r2SCAN predicts that Mg$_{2}$Sb$_{2}$Sr [P-3m1] has a computed smallest direct gap of 2.092 eV.
LDA predicts that Fe4N [Pm-3m] (remark: doubtful: it includes the strain energy of another functional's geometry) has an energy of formation of -0.2 eV per atom. Measurements on it find a formation enthalpy of -10.8 kJ/mol (298 K).
rigid-ion Morse (force field) predicts that γ-dimagnesium silicate has a volume of 10 Å³ per atom. Experimentally, Mg2SiO4 (Fd-3m) has a volume of 9.36 Å³/atom (diffraction).
PET-OMAD-S (machine-learned potential) predicts that MoO$_{6}$Zr [Pmm2] (-1% biaxial strain parallel to (100)) has a volume of 15 Å³ per atom.
GW (G₀W₀@PBE) predicts that ClCsFRb [P4mm] has a computed band gap of 7.6 eV.
PBE+U predicts that La2ZnVO6 [R-3] has a lattice constant a of 5.679 Å and a lattice constant c of 13.38 Å.
PBE gives AlNb$_{2}$TaW$_{4}$ [P4/mmm] (+1.2% biaxial strain parallel to (110)) a volume of 17 Å³ per atom.
PBE predicts that As$_{2}$AuBa$_{2}$Pt [P-6m2] (+0.75% biaxial strain parallel to (11-20)) has a lattice constant a of 4.478 Å, a lattice constant c of 9.587 Å, a density of 8.198 g/cm³, a mean distance to the nearest neighbour of 2.863 Å, a shortest distance from Pt to its first shell of neighbours of 2.572 Å and a longest distance from Pt to its first shell of neighbours of 2.587 Å.
PET-OMat-S (machine-learned potential) predicts that MnS$_{2}$Zn [Cm] (-0.75% biaxial strain parallel to (010)) has a volume of 21 Å³ per atom.
PBEsol gives hexagonal lanthanum(III) chloride (remark: without LO-TO splitting) a top optical phonon of 252 cm⁻¹. Experimentally, it has a highest zone-centre phonon of 217 cm⁻¹ (Raman scattering).
PBE+D3(BJ) predicts that InTe (indium(II) telluride) [R3m] (at 1.5 GPa) has a lattice constant a of 4.246 Å, a lattice constant c of 25.38 Å, a density of 6.096 g/cm³, a mean distance to the nearest neighbour of 2.788 Å and a mean distance from the Te site to its 3 nearest neighbours of 2.828 Å. In experiments on InTe (I4/mcm) at ambient pressure, the density is 6.29 g/cm³ (298 K).
PBE gives cubic SrTiO3 [Pm-3m] (+0.5% uniaxial strain along [111]) (remark: doubtful: it includes the strain energy of another functional's geometry) an energy relative to the unstrained cell of -1.896 meV/atom.
MACE-MPA-0 (machine-learned potential) predicts that C$_{2}$Hf$_{2}$NTi [P-3m1] has a bulk modulus of 247 GPa.
PET-MAD-S 1.6 (machine-learned potential) predicts that Y3Sc2AlN6 [P3m1] (P3m1 order with 7% unlike pairs) has a volume of 12 Å³ per atom.
PBEsol gives MoReS$_{6}$ [P4/m] a volume of 20 Å³ per atom.
PBE+D3(BJ) predicts that HfSe2 [P63/mmc] has a bulk modulus of 41 GPa.
PBE predicts that Cs2PtCl6 [Fm-3m] (+0.75% axial strain in the [001] direction) has an energy relative to the unstrained cell of 0.063 meV/atom and a uniaxial stress, positive in tension of 0.083 GPa.
MACE-MPA-0+D3(BJ) (machine-learned potential) gives GeO$_{8}$SiSn$_{2}$ [C2] (-0.5% biaxial strain parallel to (001)) a volume of 16 Å³ per atom.
r2SCAN+rVV10 gives Ba$_{2}$O$_{6}$SnTi [P4/mmm] (-1% strain applied along the [001] axis) (remark: doubtful) a hole mass (harmonic mean over directions) of 1.150 m_e.
PBEsol gives PdCo2Ni [P21/m] (+1% biaxial strain in the (100) plane) a lattice constant a of 5.055 Å, a lattice constant b of 2.595 Å, a lattice constant c of 7.134 Å, a density of 10.04 g/cm³, a mean distance to the nearest neighbour of 2.447 Å and a shortest distance from Ni to its first shell of neighbours of 2.489 Å.
PBE gives Ba$_{2}$O$_{6}$TiZr [Pmm2] (remark: doubtful) a hole mass (harmonic mean over directions) of 1.299 m_e.
PBE gives AlInO$_{3}$ [P6$_{3}$/mmc] (at 6 GPa) (remark: without LO-TO splitting) a top optical phonon of 773 cm⁻¹.
SevenNet-0 (machine-learned potential) predicts that InN$_{4}$Sc$_{3}$ [Pm-3m] has a bulk modulus of 200 GPa.
PBE+D3(BJ) predicts that bayerite H3AlO3 [P21/c] (-3% biaxial strain in the (100) plane) has a hole mass (harmonic mean over directions) of 1.317 m_e, an energy relative to the unstrained cell of 10.68 meV/atom and a mean in-plane stress, positive in tension of -7.690 GPa.